DFT results

SrCu2O2 (space group I41/amd, tetragonal), -1% uniaxial deformation along [001] | B1WC | computed lowest direct band-gap energy E_dir 3.128 eV; vs experiment: SrCu2O2 (I41/amd): band gap 3.2 eV (p-type)
Cu2TlAlOSe3 (space group P1) | HSE06 hybrid DFT | E_form -0.67 eV per atom
Sr2SnPbSi (space group Pm, monoclinic), under biaxial strain of +2.4% in the (010) plane, other dimensions fixed | r2SCAN meta-GGA (remark: without LO-TO splitting) | highest phonon wavenumber at q = 0 (without LO–TO splitting) 266 1/cm
RbH2PO3S (space group Cm, monoclinic) | GGA-PBEsol | lowest optical phonon frequency at Γ (imaginary shown as negative) 72.88 1/cm
SrMg2Zr2O7 (space group Imm2, orthorhombic) | MACE-MPA-0 (machine-learned potential) | bulk elastic modulus 118 GPa
PbSiGe2 (space group Pmm2, orthorhombic) | PET-OMat-S (machine-learned potential) | arithmetic mean of the Voigt and Reuss shear moduli 27.07 GPa | modulus of elasticity (Hill average) 68.33 GPa | VRH Poisson's ratio 0.262 | longitudinal sound velocity vl (polycrystalline) 3.812 km/s | aggregate shear-wave velocity VS 2.164 km/s | Debye temperature from elastic constants 237.8 K
Pd3Ni3GeSi2 (space group P-6) | GGA-PBEsol (remark: without LO-TO splitting) | highest phonon wavenumber at q = 0 (without LO–TO splitting) 400 1/cm
TlNbO4 (space group P2/c, monoclinic) | HSE06 hybrid DFT | average volume per atom 12.7 Å3/atom
In3Ga2P3Sb2 (space group R3m, rhombohedral) | r2SCAN meta-GGA | unit-cell parameter a 4.225 Å | lattice parameter c 52.44 Å | D_calc 5.041 g/cm3 | average distance from each atom to its closest neighbor 2.531 Å | minimum first-shell distance around P 2.369 Å | maximum distance from P to its first-shell neighbors 2.574 Å
Nb3W2Mo (space group P2/m), +1.5% uniaxial strain along [001] | r2SCAN meta-GGA (remark: without LO-TO splitting) | highest phonon wavenumber at q = 0 (without LO–TO splitting) 242 1/cm
CdB2PbO6 (space group R-3, rhombohedral) | GGA-PBEsol | static dielectric constant κ 12.0
Lu2O2Te (space group P-3m1, trigonal) | r2SCAN meta-GGA | lowest optical phonon frequency at Γ (imaginary shown as negative) 99.25 1/cm
Zr2VMo (space group R-3m, rhombohedral) | DFT-LDA | magnetic moment per atom 0.00 μ_B/atom
arsenic(III) selenide (space group R-3m, rhombohedral), biaxially strained by +1.2% in the (0001) plane | rev-vdW-DF2 | average volume per atom 23.5 Å3/atom; vs experiment: unstrained As2Se3 (P21/c): volume 25.62 Å³/atom (diffraction)
wurtzite LiF (space group P63mc) | TASK | computed electronic band gap 11.40 eV; vs experiment: LiF (Fm-3m): band gap 14.2 eV
PtPd (space group P-6m2, hexagonal) | GGA-PBEsol | electronic density of states near the Fermi level (within about 0.2 eV) 2.030 states/eV per atom | ⟨vF⟩ 2.864 10⁵ m/s | direction-averaged ωp 6.464 eV | in-plane Drude plasma frequency 7.131 eV | intraband plasma frequency ωp (E ∥ c) 4.861 eV | orientationally averaged ρλ figure of merit 4.741 10⁻¹⁶ Ω m²
W3MoAl2C2 (space group P3m1, trigonal) | WC | E_form -0.07 eV per atom
CdAlPSe (space group R3m, rhombohedral) | GGA-PBEsol (remark: without LO-TO splitting) | highest phonon wavenumber at q = 0 (without LO–TO splitting) 404 1/cm
ScInAl2N4 (space group P-4m2, tetragonal) | r2SCAN meta-GGA | unit-cell parameter a 3.281 Å | lattice parameter c 9.359 Å | D_calc 4.446 g/cm3 | average distance from each atom to its closest neighbor 1.971 Å | minimum first-shell distance around In 2.142 Å | maximum distance from In to its first-shell neighbors 2.142 Å
Ag2SnCl6 (space group R-3, rhombohedral) | r2SCAN meta-GGA | static dielectric constant κ 5.9
MoFeIr2 (space group I-4m2, tetragonal) | WC | electronic density of states near the Fermi level (within about 0.2 eV) 0.944 states/eV per atom | ⟨vF⟩ 3.822 10⁵ m/s
Sc2NS (space group P63/mmc, hexagonal) | HSE06 hybrid DFT | electronic density of states near the Fermi level (within about 0.2 eV) 0.331 states/eV per atom
Ag2CdSiSTe3 (space group Cm, monoclinic) | rev-vdW-DF2 (remark: without LO-TO splitting) | highest phonon wavenumber at q = 0 (without LO–TO splitting) 444 1/cm
Li2B2ZrO6 (space group R-3m, rhombohedral) | HSE06 hybrid DFT | average volume per atom 11.1 Å3/atom
D022 TaPd3, +1.2% uniaxial deformation along [100] | r²SCAN+SOC | electronic density of states near the Fermi level (within about 0.2 eV) 0.339 states/eV per atom | ⟨vF⟩ 5.495 10⁵ m/s | strain energy per atom 1.073 meV atom⁻¹ | σ (uniaxial, tension positive) 1.875 GPa
Li2OsCl6 (space group R-3, rhombohedral) | r²SCAN+D3(BJ) | E_form -1.32 eV per atom
Cd2Zn4S3Se3 (space group P3m1, trigonal), biaxially strained by +0.5% in the (10-10) plane | DFT-LDA | average volume per atom 22.0 Å3/atom
Ag3AlGa2O6 (space group C2/m, monoclinic) | vdW-DF2 | energy of mixing ΔE_mix (reference states: AgAlO2 and AgGaO2, both in space group R-3m) 3.578 meV atom⁻¹
Pb2Hg2ZnS5 (space group I-4m2, tetragonal) | MACE-MPA-0 (machine-learned potential) (remark: without LO-TO splitting) | highest phonon wavenumber at q = 0 (without LO–TO splitting) 250 1/cm
HfTi2In (space group Pmmm, orthorhombic) | r2SCAN meta-GGA | computed electronic band gap 0.00 eV
Ge5SnS5Te (space group P3m1, trigonal) | rMS-RPBEl (remark: doubtful: the gap is so narrow that the bands may be crossed or inverted) | computed lowest direct band-gap energy E_dir 0.734 eV
Ti3Ir (space group Fm-3m, cubic) | LAK (remark: doubtful: the cells may be in different spin or electronic states, so their differences needn't come from the stated change) | average volume per atom 15.9 Å3/atom; vs experiment: Ti3Ir (Pm-3n): volume 15.64 Å³/atom (diffraction)